First-principles data

formula	space group	system	functional	result	lab value
rutile (TiO2)	-	-	PW91	volume 11 Å³ per atom	volume 10.38 Å³/atom (diffraction)
14H-SiC	P3m1, #156	-0.8% (0001) biaxial strain	Tersoff (force field)	volume 10 Å³ per atom	unstrained SiC (P3m1): volume 10.35 Å³/atom (diffraction)
Cd6S3Se2Te	Cm, #8	-	PET-OMat-S (machine-learned potential)	volume 29 Å³ per atom	-
Bi2RuFeO6	R3, #146	+1.6% [0001] uniaxial strain	GGA-PBEsol	density of states within about 0.2 eV of the Fermi level 0.699 states/eV per atom; spin polarisation near the Fermi level 18.12 %; largest spin moment on one atom 3.608 μB	-